DFT results

We ran DFT-r2SCAN on WO3 (P4/nmm) and found that its volume is 14.0 Å3/atom. Experimentally, it has a volume of 13.83 Å³/atom (diffraction).
We ran DFT-r2SCAN on BaZrTiO₅ (barium zirconium titanium oxide) (C2/c, monoclinic) and found that its volume is 15.6 Å3/atom.
We ran DFT-PBEsol on D019 WCo₃ (P6₃/mmc, hexagonal) ((101̄0) in-plane biaxial strain of +0.8%) and found that its volume is 11.3 Å3/atom. Experiment gives unstrained WCo3 (P63/mmc) a volume of 11.69 Å³/atom (diffraction).
We ran DFT-PBEsol on CsCl-type BaO and found that its volume is 18.0 Å3/atom.
We ran MACE-MPA-0 (machine-learned potential) on ordered Hf₀.₇₅Ti₀.₂₅P (P6̄m2, hexagonal) and found that its volume is 17.3 Å3/atom.
We ran DFT-r2SCAN on BaCuZn₂ intermetallic (Cmcm, orthorhombic) and found that its volume is 22.7 Å3/atom.
When BaRhAsO₆ (P3̄1c, trigonal) is calculated with DFT-r2SCAN, the volume is 14.3 Å3/atom.
We ran DFT-PBEsol on SrCuSb (strontium copper antimonide) (P6₃/mmc, hexagonal) and found that its volume is 25.3 Å3/atom.
When Na₂ScSbSe₂S₂ (P2/m, monoclinic) is calculated with PET-MAD-S 1.6 (machine-learned potential), the volume is 23.1 Å3/atom.
We ran rigid-ion Morse (force field) on SnSiGeO₆ (P1, triclinic) ((010) in-plane biaxial strain of +2.4%) and found that its volume is 16.8 Å3/atom.
When Fe₅Co₂ intermetallic (C2/m, monoclinic) (+3% uniaxial strain parallel to [010]) is calculated with EAM (force field), the volume is 11.6 Å3/atom.
We ran DFT-PBEsol on Zr₆C₂N (P3̄1m, trigonal) and found that its volume is 16.5 Å3/atom.
We ran PET-OMAD-S (machine-learned potential) on RbNa₂Li₃P₂ (rubidium sodium lithium phosphide) (R3̄m, rhombohedral) and found that its volume is 22.7 Å3/atom.
We ran DFT-HSE06 on Zr6CrSb2 (P-62m) (-1.5% uniaxial strain along [1-100]) and found that its volume is 21.3 Å3/atom.
When PdAuIn₂ intermetallic (P3̄m1, trigonal) is calculated with MACE-MPA-0 (machine-learned potential), the volume is 22.1 Å3/atom.
When Au₁₂In₃Sn intermetallic (P4/mmm, tetragonal) is calculated with r2SCAN+rVV10, the volume is 18.2 Å3/atom.